Simulation summary

zinc-blende indium antimonide [F-43m] by optB88-vdW => V/N 37 Å³/atom; vs experiment: volume = 33.98 Å³/atom (diffraction)
ordered In0.4Ga0.2Al0.4As [R3m], ε_biax = -3% in the (11-20) plane, all other strains zero by PBEsol => mean nearest-neighbor separation 2.432 Å, min. Ga–1NN distance 2.389 Å, d_max from Ga to its first coordination shell 2.464 Å
ordered Hf0.4Zr0.6N [I4/mmm] by PBE => V/N 12 Å³/atom
VSnS4 [P2/m], -0.8% uniaxial deformation along [001] by r2SCAN => calculated E_gap 0.0 eV
ordered W0.6Mo0.4 [Fmmm], biaxially strained by -1% in the (001) plane by WC => density of electronic states g(E) within roughly 0.2 eV on either side of the Fermi level 0.541 states/eV per atom
ScAgSn [P-62m] by PBEsol => formation energy -0.5 eV per atom
CuPt-ordered Ga0.5Al0.5As, +2.4% uniaxial deformation along [0001] by PBEsol => calculated E_gap 0.7 eV
ordered In0.75Ga0.25Se [P3m1], +1% uniaxial deformation along [0001] by PBE+D3(BJ) => calculated smallest valence-to-conduction band gap at the same k-point 0.395 eV